DFT results

TlAgI2 (space group P4/mmm) by DFT-PBEsol (remark: without LO-TO splitting) → highest optical phonon frequency at Γ 105 cm^-1
orthorhombic RuAl5 (space group Amm2) by MACE-MPA-0 (machine-learned potential) (remark: without LO-TO splitting) → highest optical phonon frequency at Γ 328 cm^-1
Sr2InSbS6 (space group Pmm2) by PET-OMat-S (machine-learned potential) (remark: without LO-TO splitting) → highest optical phonon frequency at Γ 371 cm^-1
cubic perovskite KSnI3 (space group Pm-3m), at 4 GPa by DFT-PBEsol (remark: doubtful: the k-mesh, or the interpolation on it, may be too coarse; without LO-TO splitting) → highest optical phonon frequency at Γ 133 cm^-1
hexagonal MoSSe (space group P-6m2), [11-20]–[1-100] shear strain: +2.25% by SevenNet-0+D3(BJ) (machine-learned potential) (remark: without LO-TO splitting) → highest optical phonon frequency at Γ 435 cm^-1 [measured: MoSSe (Janus 2H-type monolayer, P3m1): highest zone-centre phonon = 441 cm⁻¹ (monolayer, 298 K, Raman)]
hexagonal CaHgOS (space group P6_3mc), +1.6% equibiaxial strain in (0001), other strain components zero by DFT-r2SCAN (remark: without LO-TO splitting) → highest optical phonon frequency at Γ 512 cm^-1
orthorhombic ordered Sn0.5Ge0.25Si0.25O2 (space group Pmmm) by DFT-PBE (remark: without LO-TO splitting) → highest optical phonon frequency at Γ 846 cm^-1
CaSnO2 (space group R3m) by DFT-PBE (remark: without LO-TO splitting) → highest optical phonon frequency at Γ 448 cm^-1